Simulation summary

| Formula | Space group | System | Theory | Remark | Theoretical E_gap [eV] | measured |
|---|---|---|---|---|---|---|
| CaCu5-type LaNi5 | - | at 16 gigapascals | r2SCAN meta-GGA | - | 0.00 | LaNi5 (P6/mmm) at ambient pressure: band gap = 0 eV (a metal, no gap) |
| WS2 | R3m | at 3 gigapascals | vdW-DF | - | 1.03 | WS2 (3R, R3m) at ambient pressure: optical gap = 2.07 eV |
| WMoS2Te2 | - | sheet, +2% biaxial strain in its plane | DFT-LDA | - | 1.00 | - |
| Li2NbBiO6 | R3 | (0001)-plane biaxial strain: -1% | PBE0@PBE | - | 3.67 | - |
| TeSe | F-43m | - | revPBE+D3(BJ) | - | 0.00 | Se0.5Te0.5 (alloy, P3121): optical gap = 0.75 eV (approximate, nominal composition, optical absorption) |
| In5GaSe6 | - | freestanding sheet, biaxial in-plane strain ε = -1.5% | PBE0@PBE | - | 3.12 | - |
| SiC3 | R3m | (0001)-plane biaxial strain: +1.5% | PBE0@PBE | - | 3.20 | - |
| HfTi4V2N7 | R3m | - | DFT (PBE) | - | 0.00 | - |
| W2Se3Te | - | freestanding sheet, biaxial in-plane strain ε = +0.8% | DFT-LDA | - | 1.35 | - |
| Zr2TiGeO8 | Cm | (010)-plane biaxial strain: -2.4% | DFT (PBEsol) | - | 3.06 | - |
| Zr6NbN7 | R-3m | -1% biaxial strain in the (0001) plane | DFT (PBEsol) | - | 0.00 | - |
| Ge4S7Se | R3m | - | HSEsol | doubtful: the step to a band edge, which was taken from another method's bands, may not hold here | 0.77 | - |
| ZrWMo4N6 | P3m1 | uniaxial strain ε = +3% along [1-100] | DFT (PBEsol) | - | 0.00 | - |
| NaYAsBr | R3m | at 6 gigapascals | DFT (PBE) | - | 1.78 | - |
| MgVPBr | Pmm2 | - | DFT (PBE) | - | 0.00 | - |
| GaAl2P3 | P3m1 | (11-20)-plane biaxial strain: -0.5% | r2SCAN meta-GGA | - | 1.81 | - |
| GaAsP2 | - | freestanding sheet, +1.5% uniaxial strain along the shortest lattice vector | DFT (PBEsol) | - | 0.36 | - |
| LiMg7 | P-6m2 | (0001)-plane biaxial strain: -0.5% | DFT (PBEsol) | - | 0.00 | - |
| Bi2RuFeO6 | P4/mmm | - | optB88-vdW | - | 0.00 | - |
| AgBiSe2 | P4/mmm | - | PW91 | - | 0.00 | AgBiSe2 (P-3m1): band gap = 0.6 eV (at an unstated temperature) |
| Cd2ZnCl6 | - | sheet | DFT (PBE) | - | 3.98 | - |
| GaN | - | - | PBE0@PBE | - | 3.86 | band gap = 3.44 eV (wurtzite, 300 K) |
| La2O3 | P6/mmm | (0001)-plane biaxial strain: +2% | HSE06@PBE | - | 3.02 | unstrained La2O3 (P-3m1): band gap = 6.0 eV (approximate) |
| BaPbTi2O6 | P4/mmm | - | DFT-LDA | - | 1.82 | - |
| SrFe2ZrO6 | R32 | - | DFT-LDA | - | 0.73 | - |
| W2MoSi6 | C222 | (001)-plane biaxial strain: +1% | PBE0 | - | 0.98 | - |
| In2GaYN4 | Cm | - | PBE0@PBE | - | 1.89 | - |
| AuInCr4Se8 | F-43m | - | HSE06 hybrid DFT | - | 0.25 | - |
| KLiTa2O6 | R3 | (0001)-plane biaxial strain: +2.4% | HSE06@PBE | - | 4.47 | - |
| marcasite-type FeSe2 | Pnnm | +2.4% axial strain along [010] at fixed cross-section | GW (G₀W₀@PBE) | doubtful: the k-points may have missed a band edge, or a crossing of bands | 0.51 | unstrained FeSe2 (Pnnm): band gap = 0.9 eV |
| Zn3S2Se | P3m1 | (11-20)-plane biaxial strain: -1.2% | GLLB-SC | - | 2.59 | - |
| Ge5C7 | Cm | - | DFT-LDA | - | 0.00 | - |